First-principles data

When CuPt-ordered Ga₀.₅Al₀.₅As (R3m, #160) (+1.5% uniaxial strain along [1-100]) is calculated with PET-OMat-S (machine-learned potential) (remark: without LO-TO splitting), the ω_max(Γ) is 346 cm^-1.
When ordered Hf₀.₈Zr₀.₂O₂ (C2/m, #12) is calculated with GGA-PBEsol (remark: doubtful), the average electron effective mass is 0.94 m0.
When rhombohedral BaTiO3 (R3m) (+3% biaxial strain in the (0001) plane) is calculated with GGA-PBEsol, the frequency of the lowest Γ-point optical mode (negative values denote imaginary frequencies) is 137.5 cm^-1, the mean electronic dielectric constant ε∞ is 5.603, the isotropically averaged refractive index n(λ → ∞) is 2.367 and the linear birefringence (e-ray index minus o-ray index) is -0.171. Experimentally, unstrained BaTiO3 (P4mm) has an electronic permittivity of 5.8 (from n squared) and a size of the birefringence of 0.097 (single crystal, at 450 nm). Experimentally, unstrained BaTiO3 (perovskite) has a refractive index of 2.4 (optical).
When LiPbAlP₂ (Pmmm, #47) is calculated with DFT-LDA, the density of states N(E) averaged over approximately EF ± 0.2 eV is 0.390 states/eV per atom.
We ran GGA-PBEsol on BaSrTi₂O₆ (Pm, #6) (at 1.5 GPa) and found that its calculated Eg^dir is 2.295 eV. In the lab, BaSrTi2O6 (alloy, Pm-3m) shows a smallest direct gap of 3.96 eV (film, optical transmittance).
We ran MACE-MPA-0 (machine-learned potential) on Pb₂SnGeS₆ (Amm2, #38) (remark: doubtful: it relaxed to a cell whose proportions differ from the given one's by over 8%) and found that its frequency of the lowest Γ-point optical mode (negative values denote imaginary frequencies) is 23.69 cm^-1.
We ran HSE06+D3(BJ) on Cu₂GaInO₄ (P3̄m1, #164) and found that its calculated band gap is 1.83 eV.
When ferroelectric LiNbO₃ (started as R3c) is calculated with GGA-PBE, the atomic volume is 10.9 Å³/atom. Experimentally, it has a volume of 10.55 Å³/atom (diffraction).
When Ta₂VRu₃Si₃ (Amm2, #38) is calculated with optB88-vdW, the calculated band gap is 0.00 eV.
When La₂AlNiO₆ (P4/mmm, #123) is calculated with GGA-PBEsol, the a is 3.796 Å, the lattice parameter c is 7.517 Å, the calculated density is 7.043 g/cm3, the mean nearest-neighbor separation is 2.038 Å, the shortest O–neighbor distance in the first coordination shell is 1.869 Å and the d_max from O to its first coordination shell is 1.898 Å.
We ran SevenNet-l3i5 (machine-learned potential) on MoNbN₂ (P6̄m2, #187) and found that its atomic volume is 10.6 Å³/atom.
When BaCu2O2 (I41/amd) (-4.5% biaxial strain in the (100) plane) is calculated with PW91, the hole conductivity effective mass (directional harmonic mean) is 0.771 m0.
We ran GGA-PBE on Tm₂Cr₁₅Co₂ (R3̄m, #166) and found that its atomic volume is 13.3 Å³/atom.
When KLaC2O6 (Cm) (+1.5% biaxial strain in the (001) plane) is calculated with GGA-PBEsol, the atomic volume is 13.6 Å³/atom.
When Ti₂PtAu (P4/mmm, #123) is calculated with PET-OMat-S (machine-learned potential), the heat of formation is -0.64 eV/atom.
We ran GGA-PBE on TaV5CN5 (P3m1) (remark: doubtful: it includes the strain energy of another functional's geometry) and found that its heat of formation is -0.95 eV/atom.
When Tl2SbBi (P4/mmm) is calculated with r²SCAN+D3(BJ) (remark: doubtful: it includes the strain energy of another functional's geometry), the heat of formation is 0.05 eV/atom.
When CsK₂ScV₂O₈ (P3̄m1, #164) is calculated with HSE06 hybrid DFT, the calculated Eg^dir is 4.668 eV.
We ran GGA-PBE on Al₃AsSb₂ (Imm2, #44) (-3% biaxial strain in the (001) plane, other dimensions held) (remark: doubtful) and found that its mean electronic dielectric constant ε∞ is 11.01.
We ran GGA-PBEsol on Ga3AlO6 (Cm) (at 3 GPa) and found that its d_max from Ga to its first coordination shell is 2.054 Å and its volume strain εV is -1.652 %.
We ran PET-OMAD-S (machine-learned potential) on Ag2Sb (R-3m) and found that its heat of formation is 0.15 eV/atom.
When B1 YN (+0.8% uniaxial strain along [110]) is calculated with B3LYP, the calculated band gap is 1.62 eV. Experiment gives unstrained YN (Fm-3m) a band gap of 1.5 eV.
We ran GW (G₀W₀@PBEsol) on Bi₂S₃ (R3̄m, #166) and found that its calculated Eg^dir is 0.893 eV. When Bi2S3 (Pnma) is measured, the smallest direct gap is 1.7 eV (electrodeposited film).
We ran GGA-PBEsol on Co2InSb (C2/m) and found that its atomic volume is 15.9 Å³/atom.
When ZrTi₂N₃ (P3̄m1, #164) is calculated with SCAN, the heat of formation is -1.94 eV/atom.
We ran GFN1-xTB (tight binding) on NiSi₂ (I4/mcm, #140) (+2.4% biaxial strain in the (001) plane, other dimensions held) and found that its strain-induced change in total energy is 10.10 meV per atom and its mean in-plane stress (negative in compression) is 4.344 GPa.
We ran r2SCAN meta-GGA on Lu₃Sc₅S (P6̄2m, #189) and found that its density of states N(E) averaged over approximately EF ± 0.2 eV is 1.066 states/eV per atom.
When ordered Sn₀.₅Ge₀.₅S (Pmn2₁, #31) (+5.4% shear strain between [001] and [100]) is calculated with rev-vdW-DF2, the hole conductivity effective mass (directional harmonic mean) is 0.326 m0, the strain-induced change in total energy is 8.485 meV per atom and the shearing stress is 2.199 GPa.
We ran GGA-PBEsol on NaInCl₄ (R3̄m, #166) (at 4.5 GPa) (remark: doubtful) and found that its hole conductivity effective mass (directional harmonic mean) is 1.861 m0.
We ran GGA-PBE on Sr₂HfTiO₆ (I4/m, #87) (+2% uniaxial strain along [110]) (remark: doubtful) and found that its hole conductivity effective mass (directional harmonic mean) is 1.864 m0.
When GaAlO₃ (R32, #155) is calculated with GGA-PBEsol, the hole conductivity effective mass (directional harmonic mean) is 1.510 m0.
We ran PBE+D3(BJ) on Bi₂Sb₂Se₃Te₃ (Cm, #8) and found that its a is 19.66 Å, its unit-cell edge length b is 4.206 Å, its lattice parameter c is 7.283 Å, its calculated density is 7.121 g/cm3, its mean nearest-neighbor separation is 2.922 Å and its conventional unit cell angle β is 97.14 deg.